DFT results

TM predicts that ScZrIr2 in Fm-3m has a DOS within ~0.2 eV of EF of 0.809 states/eV per atom and a Fermi-surface average of vF of 4.671 10⁵ m/s.
GAM gives Fe2P2O7 in C2/m a volume per atom of 11.5 A^3/atom. When Fe2P2O7 (P21/c) is measured, the volume is 10.37 Å³/atom (296 K, diffraction).
DFT (LDA) predicts that In4GaAsSb4 in R3m has a formation energy of -0.12 eV atom⁻¹.
GLLB-SC predicts that HgZn3S4 in P-43m has a theoretical minimum direct band gap of 2.444 eV.
DFT-r2SCAN predicts that Pb3Zr2HfO9 in P3m1 has an average electron effective mass of 0.37 m0.
HISS predicts that Hf2RhAu3 in P4mm (+1% strain applied along the [110] axis) has a theoretical Eg of 0.00 eV.
HSE03+SOC gives NaBiSn2O6 in R3 a frequency of the lowest Γ-point optical mode (negative values denote imaginary frequencies) of 114.6 cm^-1.
DFT-HSE06 predicts that HgZnSe2 in R3m has a theoretical Eg of 0.57 eV.
DFT-HSE06 gives YLuGe2O7 in C2 (remark: doubtful: the cells may differ in a second way, such as a distortion that only some of them made, so their differences needn't come from the stated change) a theoretical Eg of 5.76 eV.
HISS gives FeAuBi3 in P21/m a volume per atom of 25.8 A^3/atom.
optB88-vdW+U predicts that rhombohedral ZnIn2S4 ((0001) biaxial strain, ε = +1.5%) has a volume per atom of 23.7 A^3/atom. In the lab, unstrained ZnIn2S4 (R3m) shows a volume of 22.65 Å³/atom (diffraction).
SevenNet-0 (machine-learned potential) predicts that EuAgTeF in P4/nmm has a volume per atom of 22.5 A^3/atom.